## ScPtPdIn intermetallic (No. 216), biaxial ε∥ = -1.2%, (111) plane
DFT (r2SCAN) results
density of electronic states g(E) within roughly 0.2 eV on either side of the Fermi level: 0.445 states/eV per atom
avg. Fermi velocity vF: 7.069 10⁵ m/s
strain energy Es: 4.154 meV per atom
⟨σ∥⟩ (tension positive): -3.213 GPa

## InNi2Pt2Sc2Zn (No. 115)
DFT (PBEsol) results
bulk modulus K: 151 GPa

## Nb5Ge (niobium germanide) (No. 65)
DFT-LDA results
density of electronic states g(E) within roughly 0.2 eV on either side of the Fermi level: 0.836 states/eV per atom

## GePt4Si (No. 74)
DFT (PBEsol) results
E_f: -0.46 eV per atom

## GeHg2Te4 (No. 121)
hybrid DFT (HSE06) results
calculated direct gap Eg,dir: 1.172 eV
expt.: GeHg2Te4 (I-4): band gap = 0.4 eV (polycrystal, Goldsmid-Sharp estimate from the measured Seebeck maximum)

## NbNiGe (niobium nickel germanide) (No. 139)
DFT-LDA results
remark: doubtful: it includes the strain energy of another functional's geometry
ΔE (vs. P4/nmm phase): -0.47 meV per atom

## Nb2MoO8 (niobium molybdenum oxide) (No. 35)
AM05 results
V/N: 13.9 Å^3/atom

## Pd4SnBi intermetallic (No. 216)
r²SCAN-L results
calculated band-gap energy: 0.00 eV